With PBE+MBD, we obtain for monoclinic B<sub>2</sub>H<sub>5</sub>Cl (space group P2<sub>1</sub>/m) (scheme: MBD, parts: molecules) a volume in PBE+MBD of 11.67 Å³ per atom and a lattice energy in PBE+MBD of 36.1 kJ/mol.
With PBE+MBD, we obtain for orthorhombic CNCl (space group Pmmn) (scheme: MBD, parts: molecules) a volume in PBE+MBD of 22.02 Å³ per atom and a lattice energy in PBE+MBD of 37.7 kJ/mol. Experimentally, it has a volume of 21.63 Å³/atom (diffraction).